formula & symmetry & theory & V/N [Å^3/atom] & observed \\
\hline
rhombohedral LuRbO₂ & No. 166 & DFT-r2SCAN & 16.2 & volume = 15.98 Å³/atom (diffraction) \\
gamma-BeNa₂F₄ & - & r²SCAN+rVV10 & 12.1 & volume = 12.49 Å³/atom (diffraction) \\
tetragonal AlNbIr₂ & No. 123 & DFT-r2SCAN & 14.6 & - \\
tetragonal MgTh & No. 129 & DFT-PBEsol & 27.2 & - \\
orthorhombic MgCu₂SiS₄ & No. 31 & DFT-r2SCAN & 18.6 & volume = 18.83 Å³/atom (293 K, diffraction) \\
Hg3Te2Se & Imm2 & DFT-r2SCAN & 33.4 & - \\
trigonal PtK₂C₂ & No. 164 & rev-vdW-DF2 & 23.5 & - \\
trigonal InGeTe₃ & No. 162 & DFT-r2SCAN & 33.5 & - \\
hexagonal ZnTi₃B₄ & No. 187 & DFT-r2SCAN & 10.7 & - \\
orthorhombic Zn₃CaSr & No. 63 & r²SCAN+rVV10 & 25.3 & - \\
CdInPS & Pmn21 & DFT-r2SCAN & 25.6 & - \\
monoclinic ScBiS₃ & No. 11 & r²SCAN+D4 & 24.1 & - \\
tetragonal SnCdRb₂Te₄ & No. 121 & DFT-r2SCAN & 37.4 & - \\
tetragonal ordered Hg₀.₇₅Zn₀.₂₅Te & No. 121 & r²SCAN+rVV10 & 32.9 & - \\
monoclinic MoCa₃O₆ & No. 14 & DFT-r2SCAN & 12.8 & - \\
monoclinic SnRh₂Y₂ & No. 15 & DFT-r2SCAN & 21.3 & - \\